With r2SCAN-L, we obtain for skutterudite cobalt triarsenide a mean atomic volume of 18 Å3/atom. Measurements on it find a volume of 17.26 Å³/atom (diffraction).